Crystal; Symmetry; Theory; Conduction-band effective mass [mₑ]; experiment
YNbON2; P1; DFT (r2SCAN); 0.73; -
Cs4Zn3F10; Cmce; DFT (r2SCAN); 0.49; -
Na2TlHoI6; R3; r²SCAN+rVV10; 1.20; -
CsRb3Au6S5; P31m; r²SCAN+rVV10; 0.62; -
C4H9Br3FMnN; P2_1; r²SCAN+rVV10; 16.00; -
TlIn2Br3; P2_1/m; r²SCAN+rVV10; 0.33; -
Cs2Pr2NpSe6; C2/m; r²SCAN+rVV10; 5.70; -
C14H12O10Pb2S2; P21/c; r²SCAN+rVV10; 6.20; -
ZnSe (zinc selenide); R3m; DFT (r2SCAN); 0.13; ZnSe (F-43m): electron mass = 0.13 m_e
SrCuBe2F8; C2/m; DFT (r2SCAN); 38.00; -
CaSiN2; I-42d; DFT (r2SCAN); 1.70; -
MnV4S8; C2/m; DFT (r2SCAN); 14.00; -
La2GeB2O8; Pbcn; DFT (r2SCAN); 1.40; -
MnFeSi2O6; C2/c; r²SCAN+U; 0.59; -
NaLiTcBr6; P-31c; r²SCAN+rVV10; 7.60; -
Li2Cr2O7·2H2O; Cc; DFT (r2SCAN); 19.00; -